Tl2C2O4 (P21/c): theory against experiment

Volume: measured: 15.88 Å³/atom (296 K, diffraction) | calculated: r²SCAN+rVV10 15.25 Å³/atom; r2SCAN 16.11 Å³/atom